Experimentally, RuSi (P213) has a band gap of 0.26 eV (electrical transport). RuSi (ruthenium monosilicide) (C2/m) was studied in HSE12s, where its theoretical energy band gap equals 0.00 eV.
Within HSE06, AsNO (Cc) is found to have a theoretical energy band gap of 4.23 eV.
NaPt2S3 (R-3m) (cell parameters taken from NaPt2Se3) was studied in HSE06, where its theoretical energy band gap equals 1.86 eV.
AgCa2Br5 (C2/c) was studied in M06-SX, where its theoretical energy band gap equals 3.80 eV.
Li4AgAu3S4 (C2/m) was studied in EV93, where its theoretical energy band gap equals 1.87 eV.
SnGe2SiTe8 (P-4) was studied in LDA, where its theoretical energy band gap equals 0.15 eV.
Within HSE03, TiPtS2Se2 (Cm) is found to have a theoretical energy band gap of 0.63 eV.
VPd2Cd (Cmmm) was studied in r2SCAN, where its theoretical energy band gap equals 0.00 eV.